Calculated properties

| compound | symmetry | system | method | calculated E_gap [eV] | measured |
|---|---|---|---|---|---|
| WSSe | P3m1, no. 156 | - | HSE06@PBE | 0.89 | WSSe (P3m1): optical gap = 1.84 eV (film, 1 layer, photoluminescence band centre) |
| CaCd₂P₂ | P-3m1, no. 164 | - | LAK | 1.82 | band gap = 1.58 eV (powder, photoluminescence) |
| Cd₃SeTe₂ | P31m, no. 157 | - | LDA | 0.36 | - |
| ordered MoTe₁.₅S₀.₅ | Cm, no. 8 | two-dimensional crystal, layer count 2 | HSE06@PBE | 1.17 | - |
| CuTe₂Br(010) | P2₁/c, no. 14 | slab thickness = 9.6 Å | PBE | 0.23 | bulk CuTe2Br (P21/c): optical gap = 1.2 eV (single crystal, 298 K, spectral reflectance) |
| zinc selenide | - | - | LDA | 1.29 | band gap = 2.58 eV (298 K, direct) |
| cuprite (copper(I) oxide) | - | (111) slab, slab thickness = 10.0 Å | HSE06 | 1.85 | bulk Cu2O (Pn-3m): band gap = 2.1 eV (direct) |
| PbSi₅C₆(10-10) | P31m, no. 157 | slab thickness = 4.8 Å | HSE06@PBE | 0.84 | - |
| Rh2SiGe | Pmc21 | - | PBE | 0.00 | - |
| CaAgNiP₂(100) | I-4m2, no. 119 | slab thickness = 4.0 Å | PBEsol | 0.00 | - |
| NbWGeSi₃ | Amm2, no. 38 | - | PBEsol | 0.00 | - |
| SrPbCl₄ | R-3m, no. 166 | - | PBE0@PBE | 5.99 | - |
| Si₃C | Pmn2₁, no. 31 | - | PW91 | 0.00 | - |
| RuCoAl₂ | Fm-3m, no. 225 | - | LDA | 0.00 | - |
| boron phosphide | P6₃/mmc, no. 194 | - | PBEsol | 0.00 | BP (F-43m): band gap = 2.2 eV (powder, optical spectroscopy) |
| ordered Sn₀.₅Si₀.₅O₂(010) | Cmmm, no. 65 | slab thickness = 9.7 Å | HSE06@PBE | 3.20 | - |
| InAl₂SbAs₂(100) | Imm2, no. 44 | slab thickness = 10.5 Å | HSE06 | 1.22 | - |
| A15 Nb3Al | Pm-3n | - | MS2 | 0.00 | band gap = 0 eV (a metal, no gap) |
| AgInSTe(11-20) | R3m, no. 160 | slab thickness = 5.9 Å | PBE | 0.00 | - |
| ScAg₂(100) | I4/mmm, no. 139 | slab thickness = 5.4 Å | PBE | 0.00 | - |
| NbSnS₄ | P2/m, no. 10 | - | LAK | 0.00 | - |
| Zr₂GeSiO₈ | I-4, no. 82 | - | HSE06@PBE | 5.99 | - |
| ordered GaTe₀.₂₅Se₀.₇₅ | P2/m, no. 10 | - | HSE06@PBE | 1.38 | - |
| NiCu5 | C2/m | (010) surface, 7.2 Å film | PBEsol | 0.00 | - |
| Li₂SnN₂(10-11) | P-3m1, no. 164 | slab thickness = 10.0 Å | HSE06@PBE | 1.89 | - |
| ordered SnS₁.₅Se₀.₅ | Cm, no. 8 | two-dimensional crystal, 1-layer | PBE0@PBE | 2.50 | - |
| Ga2GeSiO7 | Cm | (010) surface, 4.1 Å film | HSE06@PBE | 3.47 | - |
| ordered PtTe₀.₅Se₁.₅ | P2/m, no. 10 | - | rev-vdW-DF2 | 0.00 | - |
| epsilon-indium monoselenide | - | two-dimensional crystal, layer count 2 | HSE06@PBE | 1.62 | InSe (P-6m2): optical gap = 1.9 eV (film, 2 layers, 300 K, photoluminescence) |
| In5P3Sb2 | R3m | (11-20) surface, 6.5 Å film | r2SCAN+D4 | 0.72 | - |
| CuPt-ordered In₀.₅Ga₀.₅Sb(11-20) | R3m, no. 160 | slab thickness = 11.2 Å | PBE0+D4 | 1.64 | bulk In0.5Ga0.5Sb (alloy, F-43m): band gap = 0.34 eV |
| orthorhombic cesium lead bromide | Pnma, no. 62 | - | HSE06 | 3.70 | - |